First-principles data

We ran LDA on trigonal Na2 Ni1 O2 (space group P3̄m1) and found that its net magnetic moment is 0.3 μB per atom. We ran PBEsol on cubic Li1 Ru1 Zn2 (space group Fm3̄m) and found that its lowest optical phonon at the zone centre (negative if imaginary) is 179.8 cm⁻¹, its electron-phonon coupling constant λ is 0.236 and its electrons' mean free path at 300 K is 10.89 nm. We ran r²SCAN on tetragonal Cu1 Ge1 Hf1 (space group P4/nmm) and found that its volume is 16 Å³ per atom. We ran LDA on HfNbGe2 (space group Imm2) (on the lattice of HfMoGe2) and found that its computed band gap is 0.0 eV. We ran HSE06 on rhombohedral Cl1 F6 Na1 (space group R3̄) and found that its volume is 13 Å³ per atom. We ran HSEsol on tetragonal Ca1 Sn2 Y1 (space group P4/mmm) (remark: without LO-TO splitting) and found that its highest zone-center phonon frequency is 205 cm⁻¹. When trigonal C1 N4 Nb2 Ta3 (space group P3m1) is calculated with SCAN (remark: doubtful: it includes the strain energy of another functional's geometry), the formation energy is -1.1 eV per atom. Measurements on O3 Ti1 Zn1 (R-3) find a formation enthalpy of -309.1 kcal/mol, or -2.681 eV/atom (298 K). When orthorhombic O3 Ti1 Zn1 (space group Cmc2₁) is calculated with r²SCAN, the formation energy is -2.6 eV per atom. When tetragonal Ge1 P1 Ru2 Sc1 (space group I4mm) is calculated with HSE06, the bulk modulus is 186 GPa. We ran HSE06 on rhombohedral C1 Ge3 Sn6 (space group R3m) and found that its density of states within about 0.2 eV of the Fermi level is 0.107 states/eV per atom. We ran HSE06 on hexagonal Cu3 Ir3 V2 (space group P6̄m2) and found that its density of states within about 0.2 eV of the Fermi level is 0.399 states/eV per atom. We ran rev-vdW-DF2 on tetragonal Hg2 In2 Sr1 (space group I4/mmm) and found that its lowest optical phonon at the zone centre (negative if imaginary) is 22.48 cm⁻¹. We ran HSEsol on trigonal In2 Se1 (space group P3̄m1) and found that its density of states within about 0.2 eV of the Fermi level is 0.270 states/eV per atom and its mean Fermi velocity is 9.381 10⁵ m/s. When trigonal As2 Cr1 Hf1 (space group P3̄m1) is calculated with optPBE-vdW, the formation energy is -0.6 eV per atom. We ran PET-OMAD-S (machine-learned potential) on monoclinic Mg1 Se2 Te2 Zn3 (space group Cm) and found that its bulk modulus is 50 GPa. When tetragonal Al2 In1 P3 (space group I4̄m2) (-1% (001) biaxial strain) is calculated with HSE06, the computed smallest direct gap is 2.553 eV. When MgZnS2 (space group I-42d) is calculated with PET-MAD-S 1.6 (machine-learned potential), the volume is 21 Å³ per atom. Measurements on LiZnPO4 (Cc) find a volume of 12.02 Å³/atom (diffraction). We ran PBEsol on LiZnPO4 (space group I-4) and found that its volume is 12 Å³ per atom. When monoclinic Ac1 As4 K2 La1 Li4 (space group C2/m) (-0.5% (001) biaxial strain) is calculated with r²SCAN, the lowest optical phonon at the zone centre (negative if imaginary) is 69.27 cm⁻¹. We ran OFR2 on orthorhombic ordered Cd₀.₅Zn₀.₅Te (space group Pmc2₁) and found that its computed band gap is 1.2 eV. We ran PBEsol on trigonal Bi1 Cd4 (space group P3̄m1) and found that its density of states within about 0.2 eV of the Fermi level is 0.387 states/eV per atom. When CrWSb4 (space group I422) is calculated with HSE06, the volume is 21 Å³ per atom. We ran LDA on Hf2InGa (space group P4/mmm) and found that its density of states within about 0.2 eV of the Fermi level is 0.694 states/eV per atom. When cubic Hf1 Mg1 Pd2 (space group Fm3̄m) (+3% (111) biaxial strain) is calculated with r²SCAN, the density of states within about 0.2 eV of the Fermi level is 0.538 states/eV per atom, the mean Fermi velocity is 6.401 10⁵ m/s, the energy relative to the unstrained cell is 19.45 meV/atom and the mean in-plane stress, positive in tension is 5.973 GPa. When orthorhombic Pd1 Pt7 Zr1 (space group Fmm2) is calculated with PET-OMat-S (machine-learned potential), the bulk modulus is 219 GPa. We ran SCAN+rVV10 on orthorhombic Pb1 Se1 Sn1 Te1 (space group Pmn2₁) and found that its formation energy is -0.4 eV per atom. Experiment gives Ni3 Ta1 (Pmmn) a volume of 12.22 Å³/atom (diffraction). When orthorhombic Ni3 Ta1 (space group Fmmm) is calculated with PET-OMat-S (machine-learned potential), the volume is 12 Å³ per atom. We ran LDA on cubic Al6 Cu1 Ru1 (space group Fm3̄m) and found that its bulk modulus is 135 GPa. We ran HSE06 on tetragonal Cs1 H1 I2 (space group I4/mcm) and found that its computed smallest direct gap is 4.847 eV, its hole mass (harmonic mean over directions) is 0.996 m_e, its shear modulus (Hill average) is 3.75 GPa, its Young's modulus (Hill average) is 9.63 GPa, its elastic constant C11 is 12.91 GPa and its elastic constant C12 is 6.93 GPa. When 4H-SnS2 (space group P63mc) (+1% biaxial strain in the (0001) plane) is calculated with r2SCAN+D3(BJ), the strain normal to the (0001) plane is -0.861 %. We ran r2SCAN+D3(BJ) on zinc-blende InP (space group F-43m) (+5.4% shear strain between [001] and [110]) and found that its energy relative to the unstrained cell is 10.80 meV/atom and its shear stress is 2.526 GPa. When rhombohedral C2 Hf3 (space group R3m) is calculated with r²SCAN, the formation energy is -0.9 eV per atom.